First-principles data

Crystal, Symmetry, System, Method, Remark, Result, expt.
half-Heusler ZrPdSn, -, "biaxial ε_∥ = -1.5%, (111) plane", GGA-PBE, -, lowest zone-center optical phonon frequency (negative if imaginary) 170.7 1/cm, -
YAlN2, #12, -, GGA-PBE, -, incompressibility 121 GPa, -
MnFeCo2, #10, uniaxial strain ε = +2% along [100], GGA-PBE, -, maximum distance from Fe to its first-shell neighbors 2.525 Å; ⟨ε_⊥⟩ -0.444 %, -
ScTa3Fe8, #156, FM state, GGA-PBE, -, near-E_F spin polarization -9.23 %, -
HCdOCl, #186, "ε = +2.4% along [11-20], all other strain components zero", GGA-PBE, -, computed bandgap 2.4 eV, -
Hf3ZrNb2N6, #164, -, r²SCAN, -, density 10.92 g/cc; average nearest-neighbor distance 2.228 Å; cell parameter a 3.175 Å; unit-cell edge length c 15.62 Å; mean Zr-site bond distance (CN = 6) 2.324 Å, -
ordered Sn0.5Ge0.5O, #39, -, DFT-LDA, -, m_h* (harmonic average over directions) 1.079 m_e, -
Cd2STe, R3m, -, RPBE, -, C33 64.39 GPa; C44 11.94 GPa; Hill-averaged Poisson ratio 0.330; longitudinal sound velocity v_l (polycrystalline) 3.315 km s⁻¹; shear sound speed (polycrystalline) 1.670 km s⁻¹; Debye temperature derived from elastic moduli 174.8 K, -
Mo2WSe9, #164, -, r²SCAN, -, average DOS within approximately ±0.4 eV of the Fermi level 0.763 states/eV per atom, -
MoSeTe, #160, -, r²SCAN, doubtful: it includes the strain energy of another functional's geometry, formation energy -0.5 eV atom⁻¹, -
SnWO5, Pmn21, -, GGA-PBEsol, -, atomic volume 14 Å3/atom, -
lithium niobate-type TiFeO3, -, "biaxial ε_∥ = +2.25%, (0001) plane", DFT-LDA, -, highest spin magnetic moment among all atomic sites 3.373 μB, "unstrained TiFeO3 (ilmenite, R-3): ordered moment = 4 μB (for Fe)"
MgCd2ZnS4, Pmmm, at 9 GPa, GGA-PBE, -, cell parameter a 3.670 Å; lattice parameter b 5.187 Å; unit-cell edge length c 7.329 Å; density 5.271 g/cc; average nearest-neighbor distance 2.579 Å; shortest S nearest-neighbour distance 2.561 Å, -
Zn2N, #166, -, DFT-LDA, -, average DOS within approximately ±0.2 eV of the Fermi level 0.249 states/eV per atom; ⟨v_F⟩ 7.432 10⁵ m/s; C11 218.2 GPa; C12 88.09 GPa; C13 112.6 GPa; C33 202.8 GPa, -
wurtzite MgO, #186, using the ZnO cell parameters, GGA-PBEsol, -, isotropic shear modulus μ (Hill approximation) 49.02 GPa; VRH Young's modulus 130.0 GPa; C11 198.9 GPa; C12 102.4 GPa; C13 86.41 GPa, "MgO (periclase, Fm-3m): shear modulus = 131 GPa (298 K, VRH aggregate from single-crystal moduli); unstrained MgO (cubic, Fm-3m): Young's modulus = 320 GPa"
wurtzite GaAs, -, -, optB86b-vdW, -, atomic volume 23 Å3/atom, GaAs (F-43m): volume = 22.59 Å³/atom (diffraction)
BiP, -, 2D sheet, PET-MAD-S 1.6 (machine-learned potential), doubtful: it relaxed to a cell whose proportions differ from the given one's by over 8%, formation energy 0.2 eV atom⁻¹, -
CuZnS2, #115, -, PET-OMat-S (machine-learned potential), -, formation energy -0.5 eV atom⁻¹, -
Mn2PtNi, #47, -, vdW-DF-cx, -, average DOS within approximately ±0.2 eV of the Fermi level 0.590 states/eV per atom; ⟨v_F⟩ 4.028 10⁵ m/s; near-E_F spin polarization -38.26 %; highest spin magnetic moment among all atomic sites 3.726 μB, -
MnP-type NiSi, #62, "biaxial ε_∥ = -2%, (001) plane", rSCAN, -, average DOS within approximately ±0.2 eV of the Fermi level 0.286 states/eV per atom, -
trigonal SbI3, -, "biaxial ε_∥ = +0.5%, (0001) plane", PBE+D3(BJ), -, strain along the (0001) plane normal -0.312 %, -
CsTlPb2F6, R3, +1% biaxial strain in the (0001) plane, GGA-PBE, -, cell parameter a 6.967 Å; unit-cell edge length c 16.18 Å; density 6.339 g/cc; average nearest-neighbor distance 2.499 Å; shortest Cs nearest-neighbour distance 3.068 Å; maximum distance from Cs to its first-shell neighbors 3.176 Å, -
TaWO4, #65, -, GGA-PBEsol, -, atomic volume 11 Å3/atom, -
CrTaTe4, -, sheet, HSEsol, doubtful: this k-mesh is coarse for a metal, WF 4.7 eV, -
TiSi2GeO8, P-1, at 4 GPa, r²SCAN, -, m_h* (harmonic average over directions) 1.452 m_e, -
FeNi9, #187, -, revPBE, -, magnetic moment per atom 0.9 μ_B/atom, "Fe0.1Ni0.9 (alloy, Fm-3m): saturation moment per atom = 0.868 μB (5 K, SQUID magnetometry)"
HfTi3O8, Cm, -2.4% biaxial strain in the (001) plane, PET-MAD-S 1.6+D3(BJ) (machine-learned potential), -, strain energy per atom 15.72 meV/atom; average in-plane stress (tensile positive) -8.479 GPa, -
ordered HfS1.2Se0.8, #8, "biaxial ε_∥ = -2%, (001) plane", PBE+D3(BJ), -, computed direct band gap 0.525 eV, -
AlN, -, -, r²SCAN, -, atomic volume 10 Å3/atom, volume = 10.43 Å³/atom (diffraction)
Ti2Si3C5, #156, "ε = +1% along [0001], all other strain components zero", GGA-PBEsol, doubtful, direction-averaged optical dielectric constant 11.85; isotropically averaged refractive index n(λ → ∞) 3.442, -
Ce, #194, -, MACE-MPA-0 (machine-learned potential), doubtful: it relaxed to a cell whose proportions differ from the given one's by over 8%, atomic volume 27 Å3/atom, Ce (Fm-3m): volume = 34.37 Å³/atom (diffraction)
rutile (TiO2), -, "biaxial ε_∥ = +0.75%, (001) plane", GGA-PBE, -, atomic volume 11 Å3/atom, "unstrained TiO2 (P42/mnm): volume = 10.39 Å³/atom (300 K, diffraction)"